{"formula": "AIS (AgInS2)", "sg": "Ama2", "xc": "r²SCAN", "volume [Å³/atom]": 24.7, "measured": "AgInS2 (R-3m): volume = 19.76 Å³/atom (diffraction)"}
{"formula": "calcium magnesium tungstate (Ca2MgWO6)", "sg": "P2_1/c", "xc": "GGA-PBEsol", "volume [Å³/atom]": 11.5, "measured": "volume = 11.60 Å³/atom (293 K, diffraction)"}
{"formula": "VCrB2", "sg": "P-1", "xc": "GGA-PBEsol", "volume [Å³/atom]": 8.5}
{"formula": "CaFeNiSi2", "sg": "I-4m2", "case": "-1% (001) biaxial strain", "xc": "MACE-MPA-0 (machine-learned potential)", "volume [Å³/atom]": 15.2}
{"formula": "AuPd4", "sg": "Immm", "xc": "r²SCAN", "volume [Å³/atom]": 15.4}
{"formula": "AlCdRh4TiZn", "sg": "P4mm", "case": "uniaxial strain ε = +3% along [001]", "xc": "r²SCAN", "volume [Å³/atom]": 14.4}
{"formula": "MnPd", "sg": "P4/mmm", "case": "+2% (001) biaxial strain", "xc": "r²SCAN", "remark": "not the ground state; doubtful: it relaxed to a cell whose proportions differ from the given one's by over 8%", "volume [Å³/atom]": 15.1, "measured": "unstrained MnPd (P4/mmm): volume = 14.84 Å³/atom (diffraction)"}
{"formula": "CuPt-ordered AsGa2P", "xc": "LDA", "volume [Å³/atom]": 20.9}
{"formula": "GaMn3", "sg": "P6_3/mmc", "xc": "GGA-PBEsol", "volume [Å³/atom]": 11.4}
{"formula": "CuGa2PSe2", "sg": "I-4m2", "xc": "GGA-PBEsol", "volume [Å³/atom]": 21.0}
{"formula": "Rh2TaTi", "sg": "P4/mmm", "xc": "GGA-PBEsol", "volume [Å³/atom]": 15.1}
{"formula": "AgCu2Al", "sg": "P4/mmm", "xc": "r²SCAN", "volume [Å³/atom]": 13.7}
{"formula": "dinickel germanide (Ni2Ge)", "sg": "P6_3/mmc", "case": "uniaxial strain ε = -1.6% along [11-20]", "xc": "PET-OMAD-S (machine-learned potential)", "volume [Å³/atom]": 11.4}
{"formula": "L21-AlNi2Ti", "xc": "LDA", "volume [Å³/atom]": 12.0}
{"formula": "CuNiPt2Sc4", "sg": "R-3m", "xc": "PET-OMat-S (machine-learned potential)", "volume [Å³/atom]": 17.3}
{"formula": "InN5Sc4", "sg": "I4/m", "case": "+0.75% (001) biaxial strain", "xc": "r²SCAN", "volume [Å³/atom]": 11.8}